## yttrium aluminum molybdenum nitride (YAlMoN4) (I222)
DFT (r2SCAN) results
theoretical direct gap Eg^dir: 1.01 eV

## Al2GeSb2 (P-42_1m)
r2SCAN+rVV10 results
theoretical direct gap Eg^dir: 0.57 eV

## Ru2SnFe2Mg2O12 (C2/m)
hybrid DFT (HSE06) results
theoretical direct gap Eg^dir: 0.76 eV

## MgSc2ZrO6 (R3)
hybrid DFT (HSE06) results
theoretical direct gap Eg^dir: 6.22 eV
theoretical band gap including spin-orbit coupling: 6.13 eV

## Y2AgCuO4 (P-6m2)
DFT (r2SCAN) results
theoretical direct gap Eg^dir: 2.69 eV

## Y2(BF4)F5 (P21/m)
hybrid DFT (HSE06) results
theoretical direct gap Eg^dir: 9.66 eV

## (C2H5ON)(As4O6) (C2)
HSE06+D3 results
theoretical direct gap Eg^dir: 5.27 eV
calculated density: 3.01 g/cc
formation energy ΔEcp relative to the most competing phases: 106 meV atom⁻¹

## CuYTeS (P2_1/c)
hybrid DFT (HSE06) results
theoretical direct gap Eg^dir: 1.15 eV
theoretical band gap including spin-orbit coupling: 0.99 eV

## ZrYSbO6 (Pca2_1), no spin
DFT (r2SCAN) results
theoretical direct gap Eg^dir: 0.67 eV

## sodium nickel cobalt oxide (Na2NiCoO4) (Imma)
hybrid DFT (HSE06) results
theoretical direct gap Eg^dir: 1.54 eV

## FeP2O7 (P2_1)
r2SCAN+U results
theoretical direct gap Eg^dir: 0.34 eV

## scheelite-type CaMoO4 (I41/a)
hybrid DFT (HSE06) results
theoretical direct gap Eg^dir: 4.88 eV
measured: band gap = 4.76 eV (single crystal, optical absorption edge)

## vanadium molybdenum oxide (V2MoO5) (C2/c)
hybrid DFT (HSE06) results
theoretical direct gap Eg^dir: 1.64 eV
calculated density: 5.34 g/cc

## LiBiO2(OH)2 (P21/c)
hybrid DFT (HSE06) results
theoretical direct gap Eg^dir: 2.31 eV
theoretical band gap including spin-orbit coupling: 2.28 eV

## zinc scandium chromium oxide (ZnSc2CrO6) (P-1)
r2SCAN+U results
theoretical direct gap Eg^dir: 1.87 eV

## Cs4AgCuHF9 (Pmmm)
r2SCAN+U+rVV10 results
theoretical direct gap Eg^dir: 1.12 eV